First-principles data

Calculations on famatinite-type In3GaAs4 in I-42m with r2SCAN yield a lattice constant a of 6.000 Å, a lattice constant c of 11.98 Å, a density of 5.497 g/cm³, a mean distance to the nearest neighbour of 2.535 Å, a shortest distance from Ga to its first shell of neighbours of 2.472 Å and a longest distance from Ga to its first shell of neighbours of 2.472 Å.
Calculations on TeSeO4 in Ima2, orthorhombic (biaxially strained by -3% in the (100) plane) with PBEsol yield a mean electron effective mass of 0.42 electron masses.
With PBEsol+SOC, we obtain for Co6PtPd in P4/mmm, tetragonal (+2.4% [110] uniaxial strain) a net magnetic moment of 1.4 μB per atom.
With SevenNet-l3i5 (machine-learned potential), we obtain for Co2C in Pnnm, orthorhombic (+1.6% [001] uniaxial strain) an energy relative to the unstrained cell of 1.387 meV/atom and a uniaxial stress, positive in tension of 3.095 GPa.
With PET-OMAD-S (machine-learned potential), we obtain for Nb3Au2 in I4/mmm, tetragonal (biaxially strained by -1% in the (001) plane) a volume of 17 Å³ per atom. Experimentally, unstrained Nb3Au2 (I4/mmm) has a volume of 17.34 Å³/atom (diffraction).
With rev-vdW-DF2, we obtain for CuC2N3 in Cmcm a mean electron effective mass of 0.38 electron masses.
With PBEsol, we obtain for Cr3Mo3Sn2 in R-3, rhombohedral a bulk modulus of 224 GPa.
Calculations on RbAu2PSe4 in I222, orthorhombic (biaxially strained by +0.75% in the (001) plane) with MVS yield a mean electron effective mass of 0.82 electron masses.
Calculations on GeH4 in C2/c with r2SCANh yield a calculated smallest direct gap of 2.131 eV.
Calculations on Fe9Co2Mn in P4/mmm with r2SCAN yield a density of states within about 0.4 eV of the Fermi level of 0.611 states/eV per atom, a spin polarisation near the Fermi level of -56.04 %, a shear modulus (Hill average) of 86.96 GPa, a Young's modulus (Hill average) of 224.2 GPa, an elastic constant C11 of 303.8 GPa and an elastic constant C12 of 82.37 GPa.
Calculations on Cu4Ca2SiGeS8 in Amm2 with r2SCAN (remark: doubtful) yield a mean electron effective mass of 1.02 electron masses.
With PBEsol, we obtain for Nb3MoAl4 in Pmm2, orthorhombic a density of 6.075 g/cm³ and a mean distance to the nearest neighbour of 2.720 Å.